Computed values

ordered MgS<sub>0.5</sub>Te<sub>0.5</sub> [P3m1] (+2.4% biaxial strain in the (11-20) plane) was studied in DFT-PBE, where its V/N equals 29.1 Å^3/atom. RuSi<sub>2</sub> [Fm-3m] (on the lattice of CoSi2) was studied in DFT-PBE, where its mean density of states in a window of roughly ±0.2 eV centred on E<sub>F</sub> equals 0.577 states/eV per atom and its average Fermi velocity equals 6.543 10⁵ m/s. Mg2TiGeO6 [R3] (on the lattice of Mg2SnGeO6) was studied in DFT-PBE, where its calculated E<sub>gap</sub> equals 2.97 eV. Within SCAN, ordered Cd<sub>0.2</sub>Mg<sub>0.8</sub>O [I-4m2] is found to have an average electron effective mass of 0.40 mₑ. Within DFT (LDA), rocksalt CaSe [Fm-3m] (remark: without LO-TO splitting) is found to have a highest optical phonon frequency at Γ of 192 cm^-1. Experimentally, it has a highest zone-centre phonon of 168 cm⁻¹ (single crystal, infrared reflection). Within DFT-PBEsol, a sheet of Cd2SSe (remark: doubtful) is found to have an in-plane ⟨Y<sub>2D</sub>⟩ of 64.55 N/m. Within DFT-PBEsol, a sheet of InSbS3 (on the lattice of BiSbS3) (remark: doubtful) is found to have a VBM depth below vacuum of 6.27 eV. NaLaZr2O6 [Fm-3m] was studied in rSCAN, where its V/N equals 13.9 Å^3/atom. ThCN [C2/m] (-1% biaxial strain in the (100) plane) was studied in DFT-PBEsol, where its static relative permittivity equals 19.6. ScRuAl<sub>2</sub>O<sub>6</sub> [R3] was studied in DFT-PBE (remark: doubtful: the result may have an error that comes from the set-up or the analysis), where its avg. 1NN shell distance (Al site) equals 1.918 Å. A two-dimensional (2D) nanosheet of TaTe<sub>2</sub> (+4.5% biaxial strain in its plane) was studied in DFT-PBE, where its min. optical phonon freq. at Γ (imag. as negative) equals 85.98 cm^-1. Within DFT (r2SCAN), AgHgAsS3 [Cc] (-3% biaxial strain in the (001) plane) is found to have a V/N of 22.2 Å^3/atom. When unstrained AgHgAsS3 (Cc) is measured, the volume is 21.86 Å³/atom (diffraction). Within DFT-PBEsol, GeZrO<sub>4</sub> [R-3m] is found to have a calculated minimum direct energy gap of 2.051 eV. Within DFT (r2SCAN), ordered Sr<sub>0.5</sub>Ca<sub>0.5</sub>S [P4/mmm] is found to have a Debye temperature Θ<sub>D</sub> from the average sound velocity of 392.3 K. Within DFT-PBE, ordered Ga<sub>0.5</sub>Al<sub>0.5</sub>N [P3m1] is found to have an average electron effective mass of 0.23 mₑ. Within PBE+D3(BJ), BaSi<sub>2</sub> [P6/mmm] is found to have an elastic stiffness constant C<sub>13</sub> of 33.48 GPa, an elastic stiffness constant C<sub>33</sub> of 100.7 GPa, an elastic stiffness constant C<sub>44</sub> of 48.96 GPa, a Hill-averaged Poisson ratio of 0.323, a speed of sound (longitudinal, polycrystalline) of 4.382 km/s and a polycrystalline shear wave velocity of 2.240 km/s. As measured, BaSi2 (Pnma) has a longitudinal speed of sound of 4.1 km/s (measured sound velocity). Within PW91, LiBS<sub>2</sub> [R3m] (at 4 GPa) is found to have an orientationally averaged effective hole mass (harmonic average) of 0.800 mₑ. Ga2AlSb3 [Imm2] (+2% uniaxial strain along [100]) was studied in DFT-PBE, where its cell parameter a equals 4.501 Å, its b lattice parameter equals 13.19 Å, its c lattice constant equals 6.147 Å, its density equals 4.840 g/cc, its average nearest-neighbor distance equals 2.692 Å and its d<sub>min</sub>(Al–first shell) equals 2.699 Å. Within DFT-PBE, rock-salt RbI [Fm-3m] (at 0.5 GPa) is found to have a V/N of 50.4 Å^3/atom. In experiments on RbI (Fm-3m) at ambient pressure, the volume is 49.21 Å³/atom (diffraction). Within DFT-PBEsol, CdHgS2 [P-4m2] (+6.75% shear strain between [110] and [001]) is found to have a ΔE vs. the undeformed cell of 8.982 meV/atom and a shearing stress of 1.704 GPa. Within DFT (r2SCAN), HgLi<sub>3</sub> [I4/mmm] (remark: doubtful) is found to have a mean density of states in a window of roughly ±0.2 eV centred on E<sub>F</sub> of 0.395 states/eV per atom. Within DFT (LDA), Cu<sub>3</sub>Ga<sub>2</sub>AlO<sub>6</sub> [C2/m] is found to have an average electron effective mass of 0.52 mₑ. Within PET-MAD-S 1.6 (machine-learned potential), wurtzite AlAs [P6<sub>3</sub>mc] (-1.2% uniaxial strain along [11-20]) is found to have a V/N of 22.8 Å^3/atom. When unstrained AlAs (F-43m) is measured, the volume is 22.67 Å³/atom (diffraction). Within DFT-PBEsol, In<sub>2</sub>CS [P3m1] is found to have a V/N of 20.6 Å^3/atom. Within r2SCAN+D3(BJ), W<sub>2</sub>MoS<sub>6</sub> [P3m1] (+1.5% biaxial strain in the (0001) plane) is found to have a min. optical phonon freq. at Γ (imag. as negative) of 22.07 cm^-1. Within MACE-MPA-0+D3(BJ) (machine-learned potential), Ba2BiTaO6 [R-3] (remark: without LO-TO splitting) is found to have a highest optical phonon frequency at Γ of 742 cm^-1. PtGe<sub>3</sub>Se<sub>3</sub>Te [P4/mmm] was studied in PET-OMAD-S (machine-learned potential), where its V/N equals 20.9 Å^3/atom. Ba<sub>2</sub>HfTaO<sub>6</sub> [P4/mmm] (-1.2% uniaxial strain along [001]) was studied in DFT-PBE, where its cell parameter a equals 4.179 Å, its c lattice constant equals 8.246 Å, its density equals 8.418 g/cc, its average nearest-neighbor distance equals 2.237 Å, its d<sub>min</sub>(Ta–first shell) equals 2.021 Å and its distance from Ta to its farthest first-shell neighbor equals 2.089 Å. ordered SrIn<sub>0.8</sub>Al<sub>0.2</sub> [P4/mmm] was studied in SevenNet-l3i5 (machine-learned potential), where its min. optical phonon freq. at Γ (imag. as negative) equals 31.32 cm^-1. TiO<sub>2</sub> [P4<sub>2</sub>/nmc] (at 6 GPa) was studied in SevenNet-0+D3(BJ) (machine-learned potential), where its H − H<sub>fluorite</sub> equals -59.93 meV/atom. Within PBE+U, GdRh<sub>2</sub>Cu<sub>2</sub>Ga<sub>8</sub> [Fmmm] is found to have a cell parameter a of 5.476 Å, a b lattice parameter of 12.36 Å and a c lattice constant of 12.42 Å. Hf<sub>3</sub>NbN<sub>4</sub> [Pm-3m] was studied in AM05, where its mean density of states in a window of roughly ±0.2 eV centred on E<sub>F</sub> equals 0.396 states/eV per atom.